First-principles data

compound	symmetry	system	observed	method	result
YRbCl₃	#194	-	-	r2SCAN+rVV10	density 3.21 g/cc; ΔE vs. competing phases 134 meV atom⁻¹; cohesive energy (E_coh) 4.12 eV per atom; N(EF) 0.37 per eV per atom
GaPdLa	#109	-	-	r2SCAN	net magnetization 0.00 μ_B/atom
SnMg₃Te₄	#164	-	-	r2SCAN	net magnetization 0.00 μ_B/atom
AlCuGe₂N₄	#7	-	-	r2SCAN	net magnetization 0.00 μ_B/atom
BaPdCl4	I4/mcm	-	BaPdCl4 (Pbcn): volume 27.02 Å³/atom (diffraction)	r2SCAN+rVV10	cell volume per atom 27.7 Å^3/atom
Be6Nb2VN9	P1	-	-	r2SCAN	computed VBM–CBM gap 2.18 eV
CuMnSr₂Si₂	#129	-	-	r2SCAN	density 4.29 g/cc; cohesive energy (E_coh) 3.75 eV per atom; N(EF) 0.288 per eV per atom
HfO₂	#164	-	HfO2 (P21/c): volume 11.53 Å³/atom (diffraction)	r2SCAN+rVV10	cell volume per atom 13.7 Å^3/atom
YNiGe2	Cmcm	-	-	r2SCAN	elastic shear modulus 44 GPa; Young's modulus 117 GPa
CsCl-type TlLa	-	-	-	PBE	E_form -0.42 eV per atom
FeLiO₂	#122	transition: Néel	-	r2SCAN linear response, mean field	mean-field T_N from linear-response exchange constants 1496 K
CoZrI5F	Pma2	-	-	the learned potential PET-OMATPES, at its own relaxed structure and not DFT's	relaxed volume (MLIP only) 46.75 Å^3/atom; formation energy ΔEf predicted by a machine-learned interatomic potential (MLIP) for its own relaxed structure -1.175 eV per atom; MLIP hull distance at the MLIP-optimized geometry 79 meV atom⁻¹
MgTlLiTe₂	#119	-	-	HSE06	computed smallest direct band-gap energy Eg,dir 2.68 eV
ScMgKF₆	#99	-	-	r2SCAN	computed VBM–CBM gap 5.04 eV
ReRuCl₆	#146	-	-	r2SCAN+rVV10	net magnetization 0.00 μ_B/atom
TaLi₂SbO₆	#13	-	-	r2SCAN	computed smallest direct band-gap energy Eg,dir 3.97 eV